When rock-salt InN (Fm-3m, cubic) is calculated with DFT-LDA, the V/N is 12.1 Å^3/atom. As measured, InN (P63mc) has a volume of 15.39 Å³/atom (diffraction). We ran r2SCAN meta-GGA on Be2TeO (P-4m2, tetragonal) and found that its ρ_calc is 4.929 g/cm³, its nearest-neighbor distance averaged over all atoms is 1.978 Å, its mean bond length at the Te site for 4-fold coordination is 2.359 Å and its mean bond length at the O site for 4-fold coordination is 1.851 Å. We ran r2SCAN meta-GGA on CaLa2Zn (P4/mmm, tetragonal) and found that its V/N is 34.0 Å^3/atom. We ran r2SCAN meta-GGA on RuCo2Ag (P3m1, trigonal) (at 3 GPa) and found that its a is 2.639 Å, its c-axis length is 8.642 Å, its ρ_calc is 10.41 g/cm³, its nearest-neighbor distance averaged over all atoms is 2.492 Å, its minimum first-shell coordination distance d_min of Ru is 2.531 Å and its longest Ru bond length in the first coordination shell is 2.902 Å. We ran DFT-LDA on MgAgCu2 (I4/mmm, tetragonal) and found that its electronic density of states near the Fermi level (within about 0.2 eV) is 0.287 states/eV per atom and its average Fermi velocity is 11.62 10⁵ m/s. When In2GaP2As (C2, monoclinic) is calculated with r2SCAN+D3(BJ)-ATM (remark: doubtful: it includes the strain energy of another functional's geometry), the E_f is -0.39 eV per atom. When SrPdH4 (Immm, orthorhombic) (+4.5% shear strain between [001] and [100]) is calculated with DFT-LDA, the ΔE vs. the undeformed cell is 1.038 meV per atom and the shearing stress is 0.643 GPa. We ran AK13 on ZrSnO4 (I-4m2) and found that its calculated lowest direct bandgap is 4.629 eV. We ran SCAN+rVV10 on BS (R3m, rhombohedral) and found that its calculated lowest direct bandgap is 3.526 eV. When Pb2CdO2I2 (C2/m, monoclinic) is calculated with DFT-LDA, the calculated E_gap is 2.02 eV. When CaAg2SeTe (P3m1, trigonal) is calculated with DFT (PBEsol), the E_f is -0.74 eV per atom. When Ga2AlAsP4 (Amm2, orthorhombic) is calculated with DFT (PBEsol), the E_f is -0.17 eV per atom.